1. chalcopyrite CdSiAs2 in I-42d: an optimally tuned hybrid (PBE-based) tuned SR EXX fraction 25.3 %, spread Ω of the Wannier function used in the optimal tuning 3.58 Å²
2. CaPd2Ti in P4/mmm, no. 123: r2SCAN meta-GGA volume 19 Å³/atom
3. Ag6Sr5Te2 in R-3m, no. 166: r²SCAN+rVV10 theoretical density 5.81 g/cm3, energy above the convex hull of competing phases 38 meV/atom, cohesive energy E_c 3.37 eV per atom, electronic DOS g(E_F) 0.30 per eV per atom
4. Sr3UN4 in Fmm2: r2SCAN meta-GGA theoretical density 6.56 g/cm3, energy above the convex hull of competing phases 24 meV/atom, cohesive energy E_c 5.01 eV per atom
5. BiCaI in Cmcm, no. 63: r²SCAN+rVV10 heat of formation -1.2 eV per atom
6. AlTi2 in I4/mmm, no. 139: r²SCANh computed E_g 0.0 eV
7. ClDyS in Pmmn, no. 59: r²SCAN+D4 static k value 10
8. MoTcZr8 in P4/m, no. 83: PBEsol, Reuss's bound at 300 K Reuss-averaged bulk modulus at 300 K (PBEsol) 107 GPa
9. SrBiI in P4/nmm, wavelength: 633, thickness: 10: DFT (PBEsol) color coordinate b* 20, chroma C* 32, solar absorption efficiency of a flat surface 45 %, T_vis (10 nm film) 79 %, width of the photon-energy interval showing hyperbolic behaviour 1.86 eV
10. KTaO3 in Pm-3m: r2SCAN meta-GGA high-frequency dielectric constant 4.91, minimum optical vibrational frequency -20 1/cm, highest zone-centre vibrational frequency including the LO shift 798 1/cm, greatest of the three principal refractive indices 2.22, largest principal Born effective charge of Ta 8.55 e; vs experiment: electronic permittivity 4.3 (single crystal, infrared reflectivity)
11. NaSn2 in P6/mmm, no. 191: r²SCAN, from the optical spectrum intraband plasma frequency 5.67 eV
12. Cs2KSc3Zr2S10 in Cm: r²SCAN+rVV10 theoretical density 3.22 g/cm3, energy above the convex hull of competing phases 8 meV/atom, cohesive energy E_c 5.21 eV per atom
13. 4Hc-tantalum(IV) selenide in P63mc, no. 186: optB86b-vdW volume 22 Å³/atom; vs experiment: volume 21.75 Å³/atom (diffraction)
14. Cl6InScTl2 in Fm-3m, no. 225: r2SCAN meta-GGA volume 32 Å³/atom
15. Ti2CH in P3m1, no. 156: PBEsol, at 300 K with vibrations PBEsol volume at 300 K including vibrational effects 10.20 Å³/atom
16. indium sesquiselenide in Imm2, no. 44: r2SCAN meta-GGA theoretical density 5.16 g/cm3, energy above the convex hull of competing phases 9 meV/atom, cohesive energy E_c 3.16 eV per atom; vs experiment: In2Se3 (P63/mmc): density 5.67 g/cm³; In2Se3 (phase not stated): cohesive energy 3.05 eV per atom (heats of formation)